r2SCAN-L predicts that N4 Ru1 Ta3 (space group P-6m2) has a volume of 11 Å³ per atom. SG4 gives TaRuCo (space group P63/mmc) a volume of 13 Å³ per atom. r2SCAN+rVV10 predicts that body-centered cubic V (uniaxial strain ∥ [111]: +1.5%) has a volume of 13 Å³ per atom. As measured, unstrained V (Im-3m) has a volume of 13.83 Å³/atom (298 K, diffraction). PBEsol gives Ge1 O1 (space group P213) a volume of 14 Å³ per atom. r²SCAN predicts that Ge1 Ru1 (space group Pm-3m) has a volume of 14 Å³ per atom. rVV10 gives O4 Sn3 (space group P21/c) (biaxial ε_∥ = +2.4%, (100) plane) a volume of 18 Å³ per atom. vdW-DF predicts that LaInTe2 (space group R3m) (-2% uniaxial strain along [11-20]) has a volume of 41 Å³ per atom. PET-OMAD-S (machine-learned potential) predicts that Br1 Cl3 Na1 Rb1 Tl2 (space group Pm) has a volume of 31 Å³ per atom. PET-OMat-S+D3(BJ) (machine-learned potential) gives Bi4 Cl1 I3 S4 (space group P3m1) a volume of 31 Å³ per atom. SevenNet-0 (machine-learned potential) predicts that Pb2Cd2S3Te (space group Pm) (+3% uniaxial strain along [010]) has a volume of 32 Å³ per atom. rSCAN predicts that antiperovskite Ca3SnO (space group Pm-3m) (biaxial ε_∥ = +0.75%, (111) plane) has a volume of 23 Å³ per atom. When unstrained Ca3SnO (Pm-3m) is measured, the volume is 22.59 Å³/atom (diffraction). r²SCAN predicts that Cu4 Pb1 S6 Sn1 (space group Cm) has a volume of 21 Å³ per atom. LDA predicts that Hf1 O4 Si1 (space group I41/amd) (biaxial ε_∥ = +1%, (001) plane) has a volume of 11 Å³ per atom. In experiments on unstrained Hf1 O4 Si1 (I41/amd), the volume is 10.73 Å³/atom (diffraction). LDA gives RbZnP (space group P4/nmm) a volume of 22 Å³ per atom. HSE06 predicts that Au2 Bi1 Ge2 Sb1 (space group Pm) (uniaxial strain ∥ [001]: -0.5%) (remark: doubtful: it relaxed to a cell whose proportions differ from the given one's by over 8%) has a volume of 23 Å³ per atom. PBEsol gives Ag1 Al3 Sc2 Se8 (space group Imm2) a volume of 23 Å³ per atom. r2SCAN+rVV10 predicts that 6R-PbI2 has a volume of 43 Å³ per atom. In the lab, it shows a volume of 41.84 Å³/atom (diffraction). SevenNet-0+D3(BJ) (machine-learned potential) predicts that Zn2SCl2 (space group P-3m1) has a volume of 19 Å³ per atom. vdW-DF-cx gives Ca1 F6 Ti1 (space group Fm-3m) a volume of 18 Å³ per atom. Experimentally, Ca1 F6 Ti1 (R-3m) has a volume of 16.99 Å³/atom (diffraction). LDA gives 2H-BaNiO3 (uniaxial strain ∥ [0001]: -3%) a volume of 12 Å³ per atom. As measured, unstrained BaNiO3 (P63/mmc) has a volume of 13.20 Å³/atom (diffraction). MACE-MPA-0 (machine-learned potential) gives Ag1 Ba1 O2 (space group Cmmm) a volume of 19 Å³ per atom. EAM (force field) predicts that Co1 Fe6 Ni3 (space group Amm2) has a volume of 11 Å³ per atom. r2SCAN+rVV10 gives O6 Pb1 Ra1 Te1 (space group P312) a volume of 17 Å³ per atom. r²SCAN predicts that Cd3 In1 Pt4 (space group I4/mmm) has a volume of 17 Å³ per atom. PET-OMat-S (machine-learned potential) predicts that ZrTaNiSi3 (space group Amm2) has a volume of 16 Å³ per atom. PBEsol gives Hg1 Pb2 S5 Sn2 (space group Cm) (biaxial ε_∥ = +0.75%, (010) plane) a volume of 25 Å³ per atom. SevenNet-0 (machine-learned potential) gives Si2CGe (space group Fmm2) a volume of 17 Å³ per atom. PBEsol predicts that Ba2SiAl (space group R3m) has a volume of 36 Å³ per atom. BLYP predicts that ordered Na1.5Li0.5O (space group P-4m2) has a volume of 13 Å³ per atom. r²SCAN gives Cs3Ta2BiO9 (space group P-3m1) a volume of 15 Å³ per atom. rVV10 predicts that Mo1 Se1 Te1 (space group P-3m1) has a volume of 24 Å³ per atom. r2SCAN+D3(BJ)-ATM predicts that Al1 La1 Pt1 Si2 (space group I4mm) has a volume of 19 Å³ per atom.